Calculations on Al6As2PSb3 (space group P31m) with PBE yield a wavenumber of the lowest-lying optical phonon at the Brillouin zone centre (negative if imaginary) of 59.65 cm^-1.

With WC, we obtain for SrLaGaO4 (space group I4mm) (uniaxial ε_[110] = +2%, ε_⊥ = 0) an average electron effective mass of 0.75 m₀.

With r2SCAN, we obtain for SnSi4 (space group R3m) (biaxially strained by +1.5% in the (0001) plane) an energy relative to the unstrained structure of 5.792 meV per atom and a direction-averaged in-plane stress σ_ip (positive for tension) of 2.642 GPa.

Calculations on MgF2 (space group Pbcn) with revPBE+D3 yield a calculated band gap of 7.05 eV. In the lab, MgF2 (P42/mnm) shows a band gap of 12.4 eV (reflectance).

With SevenNet-0 (machine-learned potential), we obtain for RuRhNi2Al4 (space group R-3m) a wavenumber of the lowest-lying optical phonon at the Brillouin zone centre (negative if imaginary) of 93.26 cm^-1.

Calculations on NiSi (space group Pmmn) with r2SCAN yield an average volume per atom of 11.3 A^3/atom. As measured, NiSi (Pnma) has a volume of 12.09 Å³/atom (diffraction).

Calculations on Sr2IrO4 (space group I4/mmm) (at the lattice parameters of Sr2HfO4) with PBE yield a net magnetization of 0.12 Bohr magnetons per atom. Experiment gives unstrained Sr2IrO4 (I41/acd) a saturation moment per atom of 0.02 μB (weak ferromagnetic net moment from canted spins).

With r2SCAN+SOC, we obtain for PtSi2C2Sn (space group Imm2) (uniaxial [100] strain of +1%) (remark: doubtful) a DOS near E_F (about ±0.2 eV) of 0.134 states/eV per atom.

With PET-OMat-S (machine-learned potential), we obtain for Pt2RuNiSi4 (space group Pm) (under an applied pressure of 12 GPa) an average volume per atom of 13.4 A^3/atom.

Calculations on Sr2RuTiO6 (space group P4/mmm) (under an applied pressure of 8 GPa) with LAK yield a net magnetization of 0.20 Bohr magnetons per atom.

With LDA, we obtain for Si2GeSn (space group P3m1) (uniaxial [11-20] strain of +1.5%) an energy relative to the unstrained structure of 1.993 meV per atom and a uniaxial stress (tension positive) of 1.793 GPa.

Calculations on a sheet of Al2SeS (+3% biaxial strain in its plane) with PBEsol yield an E_vac − E_VBM of 5.92 eV.